| formula | space group | method | remark | result | experiment |
|---|---|---|---|---|---|
| tetragonal Pd2BaAs2 | P4/mmm | r²SCAN | - | ρ 7.45 g/cm3; energy relative to the most stable decomposition products -17 meV per atom; E_coh per atom 4.05 eV/atom; electronic DOS g(E_F) 0.25 per eV per atom | - |
| tetragonal Cu3K4Cl8 | I4/mmm | r²SCAN+rVV10 | - | ρ 2.66 g/cm3 | - |
| tetragonal MnLiCs2Cl6 | P4/mmm | r²SCAN+U+rVV10 | - | site magnetic moment (max.) 3.78 μ_B; magnetisation μ_0M 0.00 T; energy gain of the FM state over the most stable alternative spin configuration -45 meV per magnetic atom | - |
| TlIn5S8 | C2/m | r²SCAN | - | calculated band gap 2.15 eV | - |
| trigonal LaSrRbI6 | P312 | r²SCAN+rVV10 | - | calculated band gap 3.33 eV | - |
| tetragonal BeCoZr4 | I422 | r²SCAN | the magnetic order is undecided | site magnetic moment (max.) 0.62 μ_B; magnetisation μ_0M 0.02 T; spin polarization ratio at the Fermi energy (absolute value) 8 %; energy gain of the FM state over the most stable alternative spin configuration 0.0 meV per magnetic atom | - |
| hexagonal CoRbBr3 | P63/mmc | r²SCAN | - | net spin moment 0.00 μ_B/atom | - |
| geikielite (TiMgO3) | R-3 | G₀W₀@r²SCAN | - | calculated smallest vertical QP gap minus fundamental QP gap (G₀W₀ without e–h interaction) 0.02 eV | - |
| cristobalite-type BAsO4 | I-4 | AFQMC on cohesion (with the RPA's size correction) | - | AFQMC cohesive energy 5.24 eV/atom; correlation share of E_coh 40 % | - |
| La2Mn2GaGe3 | I-4m2 | PBE | - | ρ 6.78 g/cm3; energy relative to the most stable decomposition products 9 meV per atom; E_coh per atom 4.32 eV/atom; electronic DOS g(E_F) 0.52 per eV per atom | - |
| Ca2Pt2Cd | Immm | r²SCAN | - | bulk modulus K 81 GPa | - |
| Rb2NaTaS4 | C2 | r²SCAN+rVV10 | - | heat of formation -1.38 eV/atom | - |
| rhombohedral Na5KO3 | R-3m | HSE06 | - | calculated E_g^dir 2.61 eV | - |
| cubic SnZrF6 | Fm-3m | PBE | - | heat of formation -3.19 eV/atom | - |
| Li6TaNbS8 | F-43m | r²SCAN | - | net spin moment 0.00 μ_B/atom | - |
| CsNbMoO6 | Ima2 | r²SCAN | - | net spin moment 0.00 μ_B/atom | - |
| tetragonal UAgF6 | P42/m | r²SCAN | - | calculated E_g^dir 1.16 eV | - |
| RbAgMnF6 | F-43m | r²SCAN+U | - | heat of formation -2.45 eV/atom | - |
| tetragonal ordered Mg0.8Zn0.2Zr | P4mm | r²SCAN | - | mean atomic volume 21.9 Å³/atom | - |
| monoclinic MnAsO4 | C2/c | r²SCAN+U | - | net spin moment 0.67 μ_B/atom | - |
| monoclinic Sb2O3 | C2/m | r²SCAN+rVV10 | - | bulk modulus K 29 GPa | Sb2O3 (Pccn): bulk modulus 27 GPa (powder, high-pressure X-ray diffraction) |
| CaNiPt | Imma | r²SCAN | - | net spin moment 0.00 μ_B/atom | - |
| hexagonal AlNbB4 | P6/mmm | r²SCAN | - | net spin moment 0.00 μ_B/atom | - |
| orthorhombic NiK2P2 | Cmcm | r²SCAN | - | ρ 2.71 g/cm3; E_coh per atom 3.21 eV/atom | - |